crystal & symmetry & system & functional & remark & V/N [Å3/atom] & experiment \\
\hline
TaNb5V4 & Amm2 & - & HSE12 & doubtful: it relaxed to a cell whose proportions differ from the given one's by over 8% & 16.0 & - \\
CSi₃ & Pmmn & - & HSE06 & - & 14.7 & - \\
In₂Al₃N₅ & R3m & external pressure of 10 GPa & CHGNet 0.3.0 (machine-learned potential) & - & 12.0 & - \\
NiNbP₂ & P6₃/mmc & - & SevenNet-l3i5 (machine-learned potential) & - & 14.1 & NiNbP2 (Pnma): volume 13.78 Å³/atom (diffraction) \\
moncheite (platinum ditelluride) & - & +1% axial strain in the [112̄0] direction & HSE06 & - & 25.2 & unstrained PtTe2 (P-3m1): volume 24.43 Å³/atom (diffraction) \\
Ti3ReNi2 & P4/mmm & - & r²SCAN+rVV10 & - & 13.8 & - \\
K₃YLu₂Te₆ & C2/m & - & SevenNet-0 (machine-learned potential) & - & 35.4 & - \\
HgSc₄As₄S & R3m & - & HISS & - & 27.8 & - \\
HgMg₃Se₃Te & P3m1 & +1.2% equibiaxial strain in (112̄0) & B3LYP+SOC & - & 30.0 & - \\
Al₅N₄As & Imm2 & - & r²SCAN+rVV10 & - & 12.1 & - \\
Cs₂MoOBr₅ & I4mm & - & r2SCAN & - & 34.7 & - \\
rock-salt tantalum carbide & Fm3̄m & - & AM05 & - & 10.9 & volume 11.04 Å³/atom (diffraction) \\